Simulation summary

| formula | space group | case | observed | theory | result |
|---|---|---|---|---|---|
| Ba$_{3}$Ru$_{2}$O$_{7}$ (barium ruthenium oxide) | #139 | Cl$_\text{O}$ (site 2 of 3), doped with 7.14% chlorine | - | r2SCAN meta-GGA | lattice parameter a 4.011 Å; c-axis lattice parameter 25.59 Å; avg. dopant–NN distance 3.213 Å; atomic volume change ΔΩ/Ω$_{0}$ 19.16 % |
| Cd2Hg2SeTe3 | Pmm2 | - | - | r2SCAN meta-GGA | lattice parameter a 4.578 Å; b 9.150 Å; c-axis lattice parameter 6.439 Å |
| Ti-W-Mn compound TiW$_{2}$Mn | #129 | Mo$_\text{Mn}$, doped with 12.5% molybdenum | - | r2SCAN meta-GGA | lattice parameter a 4.359 Å; c-axis lattice parameter 6.202 Å; average of the 8 shortest interatomic distances from the doping site 2.665 Å; atomic volume change ΔΩ/Ω$_{0}$ 1.043 % |
| Ca2RuZn3 | R-3m | Na substituting for Ca, 1 in 8 | - | r2SCAN meta-GGA | lattice parameter a 5.488 Å; c-axis lattice parameter 12.77 Å; average of the 16 shortest interatomic distances from the doping site 3.182 Å; atomic volume change ΔΩ/Ω$_{0}$ -0.509 % |
| CBTS (BaCu$_{2}$SnS$_{4}$) | #152 | Se$_\text{S}$ (site 1 of 2), substituted fraction x = 1/12 | - | r2SCAN meta-GGA | lattice parameter a 6.408 Å; c-axis lattice parameter 15.78 Å; average of the 3 shortest interatomic distances from the doping site 2.505 Å; atomic volume change ΔΩ/Ω$_{0}$ 1.212 % |
| Sc-Ag-Zn compound Sc$_{4}$AgZn | #123 | - | - | r2SCAN meta-GGA | lattice parameter a 3.292 Å; c-axis lattice parameter 11.84 Å; density 4.569 g cm⁻³; mean nearest-neighbour (NN) spacing 2.915 Å; minimum distance between any two atoms 2.873 Å |
| Hf$_{7}$C$_{3}$ (hafnium carbide) | #166 | - | - | r2SCAN meta-GGA | lattice parameter a 3.253 Å; c-axis lattice parameter 55.02 Å |
| PdCu4Sb | F-43m | - | - | r2SCAN meta-GGA | lattice parameter a 6.917 Å |
| Ni-Rh-Pd compound Ni$_{2}$Rh$_{2}$Pd | #71 | - | - | r2SCAN meta-GGA | lattice parameter a 2.658 Å; b 3.666 Å; c-axis lattice parameter 13.29 Å; density 11.02 g cm⁻³; mean nearest-neighbour (NN) spacing 2.616 Å; average distance between Rh and its 12 nearest neighbours 2.632 Å |
| Ga4As3Sb | Pm | - | - | HSE06 hybrid DFT | lattice parameter a 6.728 Å; b 4.082 Å; c-axis lattice parameter 7.075 Å; density 5.345 g cm⁻³; mean nearest-neighbour (NN) spacing 2.478 Å; average distance between Ga and its 4 nearest neighbours 2.509 Å |
| NdPt5 | P6/mmm | - | a = 5.35, c = 4.39 Å (quoted from Pearson's handbooks) | GGA-PBEsol | lattice parameter a 5.340 Å; c-axis lattice parameter 4.372 Å |
| InAu$_{2}$Sb (indium gold antimonide) | #187 | - | - | r2SCAN meta-GGA | lattice parameter a 4.349 Å; c-axis lattice parameter 5.592 Å |